DFT (PBE) gives ordered Mg0.25Cd0.75Ag (Im-3m) an average DOS within approximately ±0.4 eV of the Fermi level of 0.262 states/eV per atom and a ΔH_mix relative to MgAg (Pm-3m) and CdAg (Pm-3m) of -3.677 meV atom⁻¹.

DFT (PBEsol) predicts that Cd2ZnTe3 (I-4m2) has a calculated minimum vertical band gap of 0.750 eV.

GW (G0W0 from PBE) gives cubic boron phosphide a calculated bandgap energy of 1.93 eV. Measurements on it find a band gap of 2.0 eV (298 K).

r2SCAN meta-GGA predicts that VGeSi (P4/nmm) has a bulk modulus of 160 GPa.

DFT (PBEsol) predicts that CuAl3 (Pm-3m) has a V/N of 14.8 Å3/atom.

MS2 gives CaNi2Ge2 (I4/mmm) (remark: doubtful: it includes the strain energy of another functional's geometry) a formation enthalpy of -0.53 eV per atom.

DFT (PBE) predicts that VTiSi4 (F222) (on the lattice of HfTiSi4) has an average DOS within approximately ±0.2 eV of the Fermi level of 0.388 states/eV per atom.

PET-OMat-S (machine-learned potential) gives α-zirconium a V/N of 23.4 Å3/atom. In experiments on it, the volume is 23.28 Å³/atom (diffraction).

r²SCAN+rVV10 predicts that discandium carbide (P-3m1) has an average DOS within approximately ±0.2 eV of the Fermi level of 0.757 states/eV per atom and an average Fermi velocity of 2.278 10⁵ m/s.

DFT-LDA gives B1 lithium chloride a Poisson's ratio νH in the Hill approximation of 0.225, a speed of sound (longitudinal, polycrystalline) of 5.816 km s⁻¹, a transverse wave speed cT in a polycrystalline solid of 3.463 km s⁻¹ and a θD from elastic constants of 459.9 K. Experimentally, LiCl (Fm-3m) has a Poisson's ratio of 0.248 (rock salt, 295 K, Hill average of measured single-crystal constants, ultrasonic pulse), a longitudinal speed of sound of 5.256 km/s (rock salt, 295 K, Hill average of measured single-crystal constants, ultrasonic pulse), a transverse speed of sound of 3.058 km/s (298 K) and a Debye temperature of 422 K (calorimetric, low-temperature limit).

MACE-MPA-0 (machine-learned potential) gives WTaGe2Si2 (P4mm) a bulk modulus of 175 GPa.

DFT (PBEsol) gives TiMo2 (I4/mmm) an orientationally averaged ρλ figure of merit of 7.449 10⁻¹⁶ Ω m², a ρλ perpendicular to the c-axis of 5.999 10⁻¹⁶ Ω m², a ρ0λ along c of 14.42 10⁻¹⁶ Ω m², a Poisson's ratio νH in the Hill approximation of 0.305, a speed of sound (longitudinal, polycrystalline) of 6.228 km s⁻¹ and a transverse wave speed cT in a polycrystalline solid of 3.299 km s⁻¹.